Computed values

When LiF (Fm-3m) is measured, the volume is 8.17 Å³/atom (diffraction). When LiF in Fm-3m is calculated with PET-MAD-S 1.6 (machine-learned potential), the V/N is 8 Å3/atom.
When Cd4HgSTe4 in R3m is calculated with PET-OMAD-S (machine-learned potential), the elastic tensor component C44 is 11.57 GPa, the Poisson's ratio (Hill) is 0.356, the longitudinal wave velocity of the polycrystalline aggregate is 3.147 km/s, the transverse acoustic velocity vT in polycrystalline form is 1.488 km/s and the θD^el is 156.5 K.
When KNa2ZnH5 in Immm is calculated with r2SCAN+D4, the minimum optical phonon frequency ω_min at the Γ point (imaginary modes negative) is 85.06 cm⁻¹, the direction-averaged optical dielectric constant is 3.818 and the long-wavelength index of refraction (isotropic average) is 1.954.
We ran DD-r2SCANH on Rb2CuAgZn2Se4 in C2/m (-1.6% uniaxial strain along [100]) and found that its calculated minimum direct band gap is 3.396 eV.
When Ba3Sb2O8 in R-3m ((0001) in-plane biaxial strain of +2.4%) is calculated with HSE06 hybrid DFT (remark: without LO-TO splitting), the highest optical phonon frequency at Γ is 794 cm⁻¹.
When NaAuP2 in Cm is calculated with DFT (PBEsol), the V/N is 23 Å3/atom.
When Mg4LaSi3 in P4/mmm is calculated with r2SCAN+SOC, the V/N is 21 Å3/atom.
When Ca2AuO2Br in R-3m is calculated with HSE06 hybrid DFT, the bulk elastic modulus is 60 GPa.